Computed values

Calculations on SrCrF$_{4}$ (I4/mcm) (spin polarisation off) with PBEsol+U yield a calculated band gap of 1.4 eV.

Calculations on In$_{7}$Pb$_{5}$ (Pmm2) (under biaxial strain of +1.5% in the (001) plane) with HSE06 yield a calculated band gap of 0.0 eV.

With GW (G0W0 from PBE), we obtain for HBr phase III (Cmc21) (+2.4% biaxial strain in the (001) plane) a calculated band gap of 7.3 eV.

With HSE06@PBE, we obtain for GeSi$_{7}$ (Cm) (under biaxial strain of -1.6% in the (010) plane) a calculated band gap of 0.9 eV.

With r²SCAN, we obtain for Rb$_{3}$Cs$_{3}$Cd$_{6}$AsP$_{5}$ (P31m) (ε = -2.25% along [1$\bar{1}$00], all other strain components zero) a calculated band gap of 0.5 eV.

Calculations on Ga$_{4}$SeS$_{3}$ (C2/m) (C2/m ordered phase, 44% dissimilar pairs) with HSE06+D3 yield a calculated band gap of 2.4 eV.

With HSE06, we obtain for CoCu$_{11}$ (C2/m) a calculated band gap of 0.0 eV.

With PBEsol+D3, we obtain for Ga$_{2}$TeS (R3m) (-1% uniaxial deformation along [1$\bar{1}$00]) a calculated band gap of 0.4 eV.

In experiments on SrTiO3 (Pm-3m), the band gap is 3.2 eV (cubic perovskite). With HSE06, we obtain for cubic SrTiO3 (Pm-3m) a calculated band gap of 3.2 eV.

Calculations on W$_{3}$Se$_{2}$Te$_{4}$ (P$\bar{6}$m2) (under biaxial strain of +2% in the (0001) plane) with rev-vdW-DF2 yield a calculated band gap of 0.3 eV.

Calculations on Mg$_{4}$LaGa$_{3}$ (P4/mmm) with r²SCAN+SOC yield a calculated band gap of 0.0 eV.

With BEEF-vdW, we obtain for NbMo$_{2}$S$_{4}$Se$_{2}$ (P3m1) a calculated band gap of 0.0 eV.

Calculations on MoIr$_{2}$Co (Cmcm) (under biaxial strain of -0.75% in the (001) plane) with LDA yield a calculated band gap of 0.0 eV.

With HSE06, we obtain for double perovskite Ba$_{2}$YSbO$_{6}$ (strained +2.25% in shear between [110] and [001]) a calculated band gap of 5.7 eV.

Calculations on YScTi$_{4}$Co$_{2}$ (Pm) (at 2.5 GPa) with GGA-PBEsol yield a calculated band gap of 0.0 eV.

Calculations on lithium pertechnetate (LiTcO$_{4}$) (Cmcm) (using the LiMnO$_{4}$ cell parameters) with HSE06 yield a calculated band gap of 4.5 eV.

Calculations on RuGa$_{2}$Al$_{6}$ (P$\bar{6}$2m) with HSE06 yield a calculated band gap of 0.0 eV.

Calculations on C$_{10}$H$_{14}$MgN$_{4}$O$_{8}$ (P$\bar{1}$) (under biaxial strain of +1.5% in the (001) plane) with CAM-B3LYP yield a calculated band gap of 8.1 eV.

In the lab, unstrained Ni3Sn4 (C2/m) shows a band gap of 0 eV (metallic, no gap). With SG4, we obtain for Ni$_{3}$Sn$_{4}$ (C2/m) (-1.2% uniaxial deformation along [100]) a calculated band gap of 0.0 eV.

With HSE06, we obtain for kesterite Cu$_{2}$ZnGeTe$_{4}$ (+0.5% uniaxial deformation along [001]) a calculated band gap of 0.6 eV.

Calculations on C26H26S2 (P-1) (at 3 GPa) with DD-r²SCANH yield a calculated band gap of 3.6 eV.

With HSE12, we obtain for GaSbSe$_{2}$Te (P3m1) a calculated band gap of 0.0 eV.

With GGA-PBEsol, we obtain for TiIrSi (Pnma) (at 5 GPa) a calculated band gap of 0.0 eV.

In experiments on UNiGa5 (P4/mmm), the band gap is 0 eV (a metal, no gap). Calculations on UNiGa$_{5}$ (P4/mmm) with LDA (remark: not the ground state) yield a calculated band gap of 0.0 eV.